DFT results

Formula & Space group & System & Theory & Volume in the local-density approximation [A^3/atom] & Formation energy in the local density approximation [eV atom⁻¹] & experimental value \\
\hline
Zr5Sb4 & P6_3/mcm & compare: mixture & LDA & 21.05 & -0.782 & - \\
SrPd9As2P3 & P6_3/mmc & compare: mixture & LDA & 16.71 & -0.604 & - \\
LaIrP & I4_1md & compare: structure & LDA & 19.70 & -1.207 & - \\
RhSn2 & I4/mcm & compare: structure & LDA & 18.91 & -0.438 & volume = 19.37 Å³/atom (diffraction) \\
CsCl-type CaPd & Pm-3m & compare: structure & LDA & 19.84 & -0.667 & - \\